Crystal  Symmetry  measured  Method  Remark  Computed bandgap energy [eV]
α-nitrogen trifluoride  -  -  HSE06 hybrid DFT  -  8.90
alpha-sodium aluminate  R-3m, No. 166  -  DD-RSH-CAM  -  9.13
Rb2TlP7  P1  -  DD-r2SCANH with spin-orbit coupling  -  2.77
HfZrO4 (HZO)  I-4m2, No. 119  -  DD-r2SCANH with spin-orbit coupling  -  6.86
Hg3ZnS4  I-42m, No. 121  -  HSE06 hybrid DFT  -  0.98
Mg3Al2N4  C2/c, No. 15  -  HSE06 hybrid DFT  -  4.13
KAgGeS3  Pc, No. 7  -  revTPSS  -  1.80
ZnGa2SiSb4  I-4  -  HSE06 hybrid DFT  -  0.65
KCuS  Pnma, No. 62  -  HSE06 hybrid DFT  -  2.94
Zn7CoTe8  F-43m, No. 216  -  HSE06 hybrid DFT  -  2.08
half-Heusler ScPtSb  F-43m, No. 216  -  r2SCAN meta-GGA  -  0.75
KInI2  Pnma, No. 62  -  HSE06+D3  -  1.42
WSeS (tungsten sulfoselenide)  Pnnm, No. 58  WSeS (P3m1): optical gap 1.84 eV (film, 1 layer, photoluminescence band centre)  HSE06 hybrid DFT  -  1.53
Sr4BeAl7O3(BO3)8F  R3, No. 146  -  r2SCAN meta-GGA  -  5.25
Al2GeSe  I-42d  -  HSE06 hybrid DFT  -  1.81
Cs2RbBiTe3  Pnma, No. 62  -  r2SCAN+rVV10  -  1.50
Pb4Hf3TiO12  Pm, No. 6  -  DD-r2SCANH with spin-orbit coupling  -  4.16
AgAlSeS  Cc, No. 9  -  HSE06 hybrid DFT  -  2.68
Dy6MoO12  P2_1/c, No. 14  -  HSE06 hybrid DFT  4f levels left out  3.38
Ra4ZrTi2SnO12  R3m, No. 160  -  HSE06 hybrid DFT  -  4.01
Ge2AsP  R3m, No. 160  -  HSE06 hybrid DFT  -  1.16
RbBa4Zr4N8F  I4/mmm  -  HSE06 hybrid DFT  -  2.11
GeO2 (germanium dioxide)  Pbcn, No. 60  GeO2 (rutile, P42/mnm): band gap 4.68 eV (10 K, optical absorption)  r2SCAN meta-GGA  -  2.88
Al2O3 (alumina)  Cmc2_1, No. 36  Al2O3 (phase not stated): band gap 8.7 eV  r2SCAN meta-GGA  -  4.97
Li2MoSiN4  I-4  -  HSE06 hybrid DFT  -  3.13
LiAg2Sb  P6_3/mmc, No. 194  -  r2SCAN meta-GGA  -  0.00
Y2InN3  Immm, No. 71  -  TASK  -  2.32
Cu2GaBSe4  I-4, No. 82  -  r2SCAN meta-GGA  -  1.27
Ir5Ta9O30  C2  -  r2SCANh  -  2.22
Ti2TaFe2NiAs3  I-4m2  -  HSE06 hybrid DFT  -  1.33
HgGeF6  P4_2/m, No. 84  -  DD-r2SCANH with spin-orbit coupling  -  6.77
SiNOF5  P1  -  HSE06 hybrid DFT  -  4.85